GdNi2P2 (space group I4/mmm), -0.8% uniaxial strain along [100] by EV93 → magnetic moment 1.39 μB/atom
FeWS2Se2 (space group No. 12) by rVV10 (remark: without LO-TO splitting) → highest zone-center phonon 344 cm-1
RbSrSb (space group No. 194) by r²SCAN → bulk modulus 26 GPa
C6H10N22O4 (space group No. 2), at a pressure of 3 GPa by PET-OMAD-S+D3(BJ) (machine-learned potential) (remark: without LO-TO splitting) → highest zone-center phonon 3405 cm-1 [observed: C6H10N22O4 (P-1) at ambient pressure: highest zone-centre phonon = 3417 cm⁻¹ (infrared)]
Ga5Al3As8 (space group R3m), R3m order with 12% unlike pairs by HSE06 → density 4.675 g/cm³, mean distance to the nearest neighbour 2.457 Å, lattice constant a 4.014 Å, lattice constant c 78.60 Å
FeSnPb2O6 (space group R3) by rVV10 → magnetic moment 0.20 μB/atom
K2TaBr6 (space group No. 225) by r²SCAN → volume 31.9 Å³/atom
Mo4IrCoSi2 (space group No. 115) by HSE06 → theoretical band gap 0.00 eV
BaIr2In9 (space group No. 191) by r²SCAN → density of states within about 0.4 eV of the Fermi level 0.208 states/eV per atom
AgReO4 (space group No. 110) by rev-vdW-DF2 → electron effective mass 3.54 m_e
Ta2WGe2 (space group No. 127) by PBEsol → volume 15.8 Å³/atom
ordered Hg0.6Zn0.4S (space group No. 119), uniaxial strain ε = +0.5% along [001] by optB88-vdW → theoretical smallest direct gap 0.348 eV